First-principles data

PBEsol predicts that tetragonal Nd2CuO4 (neodymium cuprate) (I4/mmm) (uniaxial strain ∥ [100]: +4.5%) has a DOS within ~0.2 eV of E_F of 1.636 states/eV per atom, a spin polarization near the Fermi level of 95.22 %, a maximum spin magnetic moment on a single atom of 2.721 μ_B, a strain energy of 14.03 meV/atom and a uniaxial stress σ (positive in tension) of 7.760 GPa. When Nd2CuO4 (I4/mmm) is measured, the ordered moment is 1.3 μB (for Nd, roughly, at 0.4 K, by neutron scattering, on a single crystal).

PET-OMAD-S (machine-learned potential) gives thiospinel CuIr2S4 (Fd-3m) (-1.5% biaxial strain in the (001) plane) a strain energy of 4.348 meV/atom and an average in-plane stress (tensile positive) of -2.993 GPa.

PBEsol predicts that trigonal MgCd2S2Se (P3m1) ((11-20) biaxial strain, ε = -2.4%) has a lowest optical phonon frequency at Γ (imaginary shown as negative) of 30.37 cm^-1.

WC predicts that trigonal AuCuSbBi (P3m1) has a V/N of 22.0 Å3/atom.

PBE gives hexagonal ordered Sn0.5Ge0.5 (P6_3mc) a B_0 of 46 GPa.

optB88-vdW predicts that ZrPtS2Se2 (P2/m) has a V/N of 22.8 Å3/atom.

r²SCAN gives monoclinic hafnia a V/N of 11.5 Å3/atom. Measurements on HfO2 (P21/c) find a volume of 11.53 Å³/atom (diffraction).

PBEsol predicts that orthorhombic PbAl2O4 (lead aluminate) (Ama2) has a V/N of 14.2 Å3/atom. When PbAl2O4 (Ama2) is measured, the volume is 14.14 Å³/atom (diffraction).

PBE predicts that orthorhombic PrMnCo (Ima2) (biaxially strained by +2.4% in the (001) plane, cell otherwise fixed) (remark: doubtful: the run may have ended in a false, metastable or unconverged electronic or spin state) has a DOS within ~0.2 eV of E_F of 2.507 states/eV per atom, a spin polarization near the Fermi level of 21.13 %, a maximum spin magnetic moment on a single atom of 2.740 μ_B, a strain energy of 42.40 meV/atom and an average in-plane stress (tensile positive) of 5.381 GPa.

PBE+D3(BJ) gives triclinic PtSSe (P-1) a V/N of 18.8 Å3/atom.

PET-OMat-S (machine-learned potential) gives white tin (tin) ((001) biaxial strain, ε = -1%) a V/N of 28.0 Å3/atom. Experiment gives unstrained Sn (I41/amd) a volume of 27.06 Å³/atom (298 K, diffraction).

PBEsol gives cubic CoAl3 (Pm-3m) (ε = +3% along [111], all other strain components zero) a mean NN distance of 2.659 Å, a min. Co–1NN distance of 2.659 Å and a maximum distance from Co to its first-shell neighbors of 2.713 Å.

r²SCAN predicts that monoclinic Ba2LaNbO6 (C2/m) has a computed direct band gap of 3.700 eV.

PBEsol predicts that orthorhombic WAl2 (Cmmm) has a B_0 of 157 GPa. When WAl2 (P6422) is measured, the bulk modulus is 168 GPa (powder X-ray diffraction in a diamond-anvil cell to 31.5 GPa).

PBEsol gives tetragonal Sr3HfTiO7 (I4mm) (uniaxial strain ∥ [100]: -1.2%) a strain energy of 1.853 meV/atom and a uniaxial stress σ (positive in tension) of -3.479 GPa.

SevenNet-l3i5 (machine-learned potential) predicts that tetragonal ordered AlAs0.4Sb0.6 (I-4m2) has a lowest optical phonon frequency at Γ (imaginary shown as negative) of 48.90 cm^-1.

PBEsol gives orthorhombic Ti4AgCu3 (Amm2) ((001) biaxial strain, ε = -1%) a DOS within ~0.2 eV of E_F of 0.603 states/eV per atom, a strain energy of 1.568 meV/atom and an average in-plane stress (tensile positive) of -1.554 GPa.

PBE+D3(BJ) gives hexagonal Mo3ReS8 (P-6m2) ((0001) biaxial strain, ε = +0.8%) a V/N of 17.4 Å3/atom.

PBE gives orthorhombic AgInAsCl (I2_12_12_1) (biaxially strained by +2% in the (001) plane, cell otherwise fixed) a computed E_g of 0.20 eV.

PBEsol predicts that cubic LaZn (Pm-3m) has a DOS within ~0.2 eV of E_F of 0.986 states/eV per atom, an average Fermi velocity of 4.294 10⁵ m/s, an unscreened plasma energy averaged over polarisation directions of 5.064 eV and an orientationally averaged ρλ figure of merit of 10.80 10⁻¹⁶ Ω m².

optB88-vdW gives cubic Sr2HfPbO6 (Fm-3m) (remark: doubtful: it includes the strain energy of another functional's geometry) an enthalpy of formation of -2.88 eV per atom.

RPBE predicts that orthorhombic NiSi (nickel monosilicide) (Pmmn) (biaxially strained by +2.4% in the (100) plane, cell otherwise fixed) has a DOS within ~0.2 eV of E_F of 0.287 states/eV per atom and an average Fermi velocity of 5.623 10⁵ m/s.

PET-OMAD-S (machine-learned potential) gives monoclinic WSiC2 (Cm) an enthalpy of formation of 0.31 eV per atom.

PBEsol gives A-lanthana ((11-20) biaxial strain, ε = -3%) an electron effective mass m* of 1.23 m_e.